First-principles data

chalcopyrite AgAlS2 by HSEsol => volume 21 Å^3/atom [experiment: volume 20.80 Å³/atom (diffraction)]
B2 F2 O3 Pb1 (P-3, no. 147) by r2SCAN+rVV10 => magnetization M 0.0 Bohr magnetons per atom